Calculated properties

ordered Sn$_{0.5}$Si$_{0.5}$O$_2$ (F-43m) by LDA -> CBM effective mass 0.51 m_0
W$_3$Al$_5$ (Pmmm), lattice parameters set to Ta$_3$Al$_5$ values by r2SCAN -> mean distance to the closest neighbouring atom 2.782 angstrom, average of the 12 shortest interatomic distances from the W site 2.836 angstrom
Bi$_2$MnFeO$_6$ (R3), (0001) in-plane biaxial strain of +1.5% by PBEsol -> computed bandgap 0.00 eV
cubic perovskite PbCrO$_3$, lattice parameters set to PbTiO$_3$ values by PBE -> bulk modulus B 128 GPa; vs measured: unstrained PbCrO3 (Pm-3m): bulk modulus 60 GPa (powder, 300 K, synchrotron X-ray diffraction in a diamond-anvil cell with neon)
ZrTi$_2$CrC$_4$ (C2/m) by PET-OMat-S (machine-learned potential) -> bulk modulus B 227 GPa
dhcp Al by EAM (force field) -> cell volume per atom 16.7 Å³/atom; vs measured: Al (Fm-3m): volume 16.60 Å³/atom (diffraction)
CoAgCu (Imm2) by PET-OMat-S (machine-learned potential) -> cell volume per atom 13.6 Å³/atom
HfS2 (P-3m1), on the lattice of HfSe2 by optB88-vdW (remark: without LO-TO splitting) -> highest-frequency Γ mode without LO–TO splitting 298 cm^-1; vs measured: unstrained HfS2 (P-3m1): highest zone-centre phonon 336 cm⁻¹ (single crystal, Raman scattering)